First-principles data

[r2SCAN] tetragonal Ca3BN3 (space group P4/mmm, tetragonal): calculated E_gap = 0.9 eV
[PBE barriers and bonds in kinetic Monte Carlo] Rh grown at 60 ML/s on Rh(100) held at 750 K: log10 of the island density in cm⁻² = 12.78, uncoated seed fraction at a nominal thickness of 1 ML = 9.09 %
[HSE06] triclinic sodium orthogermanate (space group P-1, triclinic): calculated E_gap = 4.7 eV
[r2SCAN] orthorhombic TcFeAl4 (space group F222, orthorhombic): D_calc = 5.27 g/cm³, decomposition energy ΔEd (compound minus competing phases) = 63 meV/atom, E_coh = 4.56 eV per atom, DOS at the Fermi level = 0.48 per eV per atom
[r²SCANh] tetragonal PtSi39 (space group I-4, tetragonal): calculated E_gap = 0.6 eV
[HSE06] monoclinic TlBO3 (space group C2/c, monoclinic): calculated E_gap = 2.6 eV
[DD-r²SCANH with spin-orbit coupling] ThNF (space group R-3m): calculated E_gap = 3.9 eV; vs measured: band gap 3.0 eV (approximate experimental value)
[PBE] orthorhombic Li2Ba2Ge3 (space group Cmcm, orthorhombic), (110) surface: surface energy per unit area = 0.6 J/m2